demicheleite-(Cl) (bismuth sulfochloride); DD-r2SCANH with spin-orbit coupling; theoretical bandgap energy 2.21 eV; vs lab value: band gap = 1.89 eV (experimental value quoted from Springer Materials)
Hg2Sb3Br (space group C2/c, no. 15); HSE; theoretical min. direct gap 1.46 eV
α-sodium hydroxide (space group Cmcm, no. 63); r2SCAN+rVV10; density 2.17 g/cm3; energy relative to competing phases 12 meV per atom; cohesive energy 3.56 eV atom⁻¹; vs lab value: density = 2.03 g/cm³, cohesive energy = 999.75 kJ/mol (enthalpy of atomisation at 298.15 K)
ordered Cd0.5Zn0.5Se2C2N2 (space group P1, no. 1); r²SCAN; static dielectric constant 4.9
Bi2Te (space group P-3m1); LDA; total magnetic moment per atom 0.00 μ_B/atom
KCrH3 (potassium chromium hydride) (space group Pm-3m, no. 221); r²SCAN; maximum on-site magnetic moment 2.98 μB; magnetization 0.80 T; absolute spin polarisation at the Fermi level 100 %; energy advantage of parallel spin alignment over the best alternative arrangement 114 meV per magnetic atom
hemimorphite (Zn4Si2O7(OH)2·H2O); HSE; theoretical min. direct gap 5.49 eV
ZnGeO3 (space group Pmma); r²SCAN; density 5.22 g/cm3; energy relative to competing phases 88 meV per atom; cohesive energy 4.46 eV atom⁻¹
YGeSb (space group Cmcm, no. 63); r2SCAN+rVV10; enthalpy of formation -0.82 eV atom⁻¹
K2LiAlAs2 (potassium lithium aluminum arsenide) (space group Pmmn, no. 59); r2SCAN+rVV10; enthalpy of formation -0.66 eV atom⁻¹
La2Ga2P (lanthanum gallium phosphide) (space group R-3m, no. 166); r2SCAN+rVV10; largest principal plasma frequency 3.08 eV; ω_p,mid/ω_p,min 1.6
LiSn2As2 (lithium tin arsenide) (space group R-3m, no. 166); r²SCAN; average volume per atom 23.8 Å3/atom
ordered NbOBr1.5Cl0.5 (space group P1, no. 1); r2SCAN+D4; density 4.53 g/cm3; energy relative to competing phases 0 meV per atom
MnFe2As (space group P4/mmm); r²SCAN; maximum on-site magnetic moment 3.31 μB; magnetization 1.96 T; absolute spin polarisation at the Fermi level 29 %; energy advantage of parallel spin alignment over the best alternative arrangement 25 meV per magnetic atom
BaPtH6 (barium platinum hydride) (space group R-3m, no. 166); r2SCAN+rVV10; total magnetic moment per atom 0.00 μ_B/atom
BaSmCo2O5 (barium samarium cobalt oxide) (space group Pmmm, no. 47); r²SCAN (remark: 4f moments left out); total magnetic moment per atom 0.00 μ_B/atom
ordered NaCd0.5Zn0.5P (space group Pmmn, no. 59); HSE; total magnetic moment per atom 0.00 μ_B/atom
SbOCl (space group Pnma); r²SCAN; total magnetic moment per atom 0.00 μ_B/atom
BiNbHTe (space group R3m, no. 160); r²SCAN; average volume per atom 21.6 Å3/atom
KAg3Se2 (potassium silver selenide) (space group C2/m, no. 12); r2SCAN+rVV10; total magnetic moment per atom 0.00 μ_B/atom
alpha-V2O5 (space group Pmmn); r2SCAN+rVV10; density 3.50 g/cm3; cohesive energy 5.94 eV atom⁻¹; vs lab value: density = 3.35 g/cm³ (orthorhombic), cohesive energy = 5.6292 eV per atom (0 K)
ScPt3H (scandium platinum hydride) (space group Pm-3m, no. 221); r²SCAN; average volume per atom 13.2 Å3/atom
BiThO3(IO3) (space group Pbca, no. 61); r2SCAN+D4 (remark: without LO-TO splitting); top zone-centre optical mode 785 cm^-1
SbO(PO4) (space group C2/c, no. 15); r2SCAN+rVV10 (remark: without LO-TO splitting); top zone-centre optical mode 1121 cm^-1